Computed values

MgAl2O4 [Imma] / DFT (LDA) / volume: 9 Å³/atom; vs observed: MgAl2O4 (Fd-3m): volume 9.45 Å³/atom (diffraction)
ordered SrAuSi0.5Ge0.5 [Pmm2, No. 25] / DFT-PBEsol / volume: 24 Å³/atom
CdZn3S4 [P3m1], +2% biaxial strain in the (0001) plane / PW91 / directional harmonic mean hole mass ⟨1/mh*⟩⁻¹: 0.456 mₑ
ordered Sn0.5Si0.5O2 [Cmmm, No. 65], (010) biaxial strain, ε = +0.5% / GW (G0W0 from LDA) / calculated energy band gap: 4.1 eV
ordered Na0.5Li0.5NbO3 [R3, No. 146], (0001) biaxial strain, ε = -1.2% / DFT-PBEsol / calculated energy band gap: 3.2 eV
BiScSeTe2, two-dimensional (2D) nanosheet, +4.8% uniaxial strain along the shortest lattice vector, other dimensions fixed / DFT-PBEsol / nearest-neighbor distance averaged over all atoms: 2.879 Å / vertical height h between the lowest and highest atoms: 6.861 Å / minimum first-shell coordination distance d_min of Te: 2.889 Å / first-shell Te bond distance (max.): 2.984 Å
ordered W0.5Mo0.5S1.75Se0.25 [P3m1, No. 156], (0001) biaxial strain, ε = -2% / GFN1-xTB (tight binding) (remark: doubtful: it relaxed to a cell whose proportions differ from the given one's by over 8%) / volume: 17 Å³/atom
SnPt2Te6 [P-3m1] / DFT (LDA) (remark: doubtful: it includes the strain energy of another functional's geometry) / formation energy from the elements: -0.3 eV/atom
L12 Pt3Mn / DFT-PBE / compression modulus: 217 GPa
PtPdIn2 [C2/m, No. 12] / PET-OMAD-S (machine-learned potential) / volume: 18 Å³/atom
LiCuBr2 [Pmn21, No. 31] / DFT-r2SCAN (remark: doubtful: it includes the strain energy of another functional's geometry) / formation energy from the elements: -1.1 eV/atom
Zr2Nb3N5 [R-3m] / PET-OMAD-S (machine-learned potential) / compression modulus: 263 GPa
In3SbAs2 [P3m1] / DFT-r2SCAN / calculated energy band gap: 0.0 eV
Sb2Se2Te [R-3m], +3% biaxial strain in the (0001) plane / PBE+D3(BJ) / out-of-plane strain normal to (0001): -3.326 %
RbLaAl2As2 [Pm, No. 6] / PET-OMAD-S (machine-learned potential) / lowest zone-center optical phonon frequency (negative if imaginary): 53.25 1/cm
ordered Ga0.5Al0.5N [P3m1, No. 156], (0001) biaxial strain, ε = +0.8% / GLLB-SC / electron effective mass m*: 0.27 mₑ